How well do first-principles methods describe NiCo2S4 (Fd-3m)?

Lattice constant a. Calculations give 9.294 Å with DFT (r2SCAN) and 9.196 Å with DFT-PBEsol. Measurements give 9.387 Å (X-ray powder diffraction), 9.392 Å (powder) and 9.384 Å (spinel).

Resistivity at 300 K. Calculations give 45 μΩ cm with DFT (r2SCAN). In the lab it is 400 μΩ cm (spinel, 298 K) and 800 μΩ cm (spinel, 298 K).

Band gap. Calculations give 0.00 eV with DFT-PBE, 0.00 eV with HSEsol, 0.00 eV with optB86b-vdW, 0.00 eV with revTPSS, 0.00 eV with DFT (r2SCAN), 0.00 eV with RPBE, 0.00 eV with LDA (VWN), 0.00 eV with optB88-vdW, 0.00 eV with DFT-PBEsol, 0.00 eV with DFT (LDA), 0.00 eV with r2SCAN+rVV10, 0.00 eV with WC, 0.00 eV with hybrid DFT (HSE06) and 0.00 eV with SCAN. Measurements give 0 eV (spinel, metallic, no gap).